| Formula | Space group | Case | Theory | Remark | Result | measured |
|---|---|---|---|---|---|---|
| La3Au3Bi4 | I-43d | - | the study of doping limits (r²SCAN, against HSE06's band edges) | - | n-type Fermi-level limit below E_C -0.32 eV; p-type pinning energy relative to the VBM -0.32 eV | - |
| orthorhombic CaPbO2 | Pmmn | - | HSE | - | calculated min. direct gap 1.70 eV; calculated energy gap including spin-orbit interaction 1.59 eV | - |
| Y3CoO6 | R-3 | - | r²SCAN | - | net magnetic moment μ 0.00 Bohr magnetons per atom | - |
| rhombohedral Zn2Al2O5 | R3m | - | HSE06 with spin-orbit coupling where it matters, at 300 K | - | electron density-of-states effective mass (HSE06) 0.35 mₑ | - |
| rhombohedral GaAlAsP | R3m | C_i center | r²SCAN, against HSE06's band edges | - | E_C − E_D 1.64 eV; acceptor level above the VBM 1.72 eV; energy separation between the deepest defect level and the nearest band edge 0.46 eV | - |
| cubic Ni2SnO4 | Fd-3m | - | r²SCAN+U | - | formation energy per atom -1.48 eV atom⁻¹ | - |
| rhombohedral DyHO | R-3m | - | vdW-DF3-opt2 | - | mean atomic volume 12.5 Å³ per atom | - |
| SrMg2Ga2N4 | C2/m | - | HSE | - | calculated min. direct gap 2.85 eV; calculated energy gap including spin-orbit interaction 2.85 eV; mass density 4.75 g/cm^3; formation energy with respect to competing phases -27 meV atom⁻¹ | SrMg2Ga2N4 (tetragonal, I4/m): density 4.77 g/cm³ (173 K, calculated from X-ray cell) |
| hexagonal aluminum diboride (AlB2) | P6/mmm | - | r²SCAN | - | mass density 3.18 g/cm^3; formation energy with respect to competing phases 18 meV atom⁻¹; cohesive energy (E_coh) 5.37 eV atom⁻¹; N(E_F) 0.12 per eV per atom | density 3.17 g/cm³ (hexagonal, X-ray density) |
| monoclinic arsenic selenide (As2Se3) | P2_1/c | (010) face | r²SCAN+rVV10 | - | EA (semi-local DFT) 3.97 eV; semi-local DFT ionization potential (IP) 5.21 eV | - |
| InZr3N2 | P63/mmc | (10-10) surface | r²SCAN | - | WF 3.40 eV | - |
| tetragonal ordered Hf0.5Ti0.5O2 | P-42_1m | - | r²SCAN | - | bulk modulus B 225 GPa | Hf0.5Ti0.5O2 (columbite-type (alpha-PbO2), disordered cations, Pbcn): bulk modulus 147 GPa (ceramic, 300 K, high-pressure x-ray diffraction) |
| triclinic Mg2Mn3O7 (010) | P-1 | - | r²SCAN | - | ionization energy 5.05 eV | - |
| monoclinic SrCa3V4(PO4)8 | C2/m | - | r²SCAN+U | - | max. atomic moment 0.81 μB; magnetization 0.00 T; energetic preference for ferromagnetism over the lowest-lying alternative ordering -2 meV per magnetic atom | - |
| 1T''-vanadium ditelluride | - | - | r²SCAN+rVV10 | another defect is cheaper | ΔE for the lowest-energy site swap of two unlike atoms 2.93 eV | - |
| cubic strontium nitride (Sr3N2) | Ia-3 | - | HSE | - | calculated band-gap energy 1.22 eV | - |
| orthorhombic Th3Al4 | Immm | - | r²SCAN+rVV10 | - | mass density 7.51 g/cm^3; formation energy with respect to competing phases 20 meV atom⁻¹; cohesive energy (E_coh) 5.26 eV atom⁻¹; N(E_F) 0.50 per eV per atom | - |
| Ca7GeTa12O38 | R3 | - | r²SCANh | - | mean atomic volume 13.8 Å³ per atom | - |
| monoclinic K4As2Se5 | Cm | - | HSE | - | calculated min. direct gap 2.41 eV; calculated energy gap including spin-orbit interaction 2.32 eV | - |
| BaNiF6 | R-3m | - | r²SCAN | - | mean atomic volume 13.5 Å³ per atom | - |
| CsZnF4 | P4/mmm | - | HSE | - | calculated band-gap energy 0.00 eV | - |
| orthorhombic Fe3Pt13 (010) | Amm2 | - | the study of a molecule's splitting in DFT (r²SCAN, on a path from the gas that only a learned potential relaxed) | on the Fe3Pt5 side of (010) | kinetic barrier to dissociative adsorption of H2S gas with the r2SCAN meta-GGA 0.00 eV | - |
| zinc-blende gallium(III) arsenide | - | Cr_Ga center | the study of a defect (r²SCAN, against HSE06's band edges) | - | defect formation energy for a midgap Fermi level, minimized over the allowed atomic chemical potentials 1.31 eV | - |
| triclinic PtICl | P-1 | - | HSE | - | calculated band-gap energy 2.35 eV | - |
| trigonal SrAl2Ge2 | P-3m1 | - | r²SCAN | - | mean atomic volume 23.1 Å³ per atom | - |
| orthorhombic ErNiSi2 | Cmcm | - | r²SCAN | - | bulk modulus B 136 GPa | - |
| monoclinic MoTc2P12 | C2/c | - | r²SCAN | - | mass density 4.74 g/cm^3; formation energy with respect to competing phases 52 meV atom⁻¹; cohesive energy (E_coh) 4.33 eV atom⁻¹ | - |
| rhombohedral NaBa3TaO6 | R-3c | - | HSE | - | calculated min. direct gap 4.93 eV | - |
| monoclinic Hf3ZrN | Cm | isolated W solute atom | DFT-LDA | - | solution energy of W 1.18 eV; W dissolution enthalpy under solute-saturated conditions 1.40 eV; W solute misfit volume ΔV -7.7 Å3 | - |
| MgPtIn | F-43m | - | r²SCAN+rVV10 | - | formation energy per atom -0.64 eV atom⁻¹ | - |
| monoclinic Sc5GeS5 | C2/m | - | r²SCAN | - | mass density 3.48 g/cm^3; formation energy with respect to competing phases 5 meV atom⁻¹; cohesive energy (E_coh) 5.49 eV atom⁻¹; N(E_F) 0.21 per eV per atom | - |
| monoclinic FeCoSi2 | P2_1 | - | r²SCAN | - | mean atomic volume 10.7 Å³ per atom | - |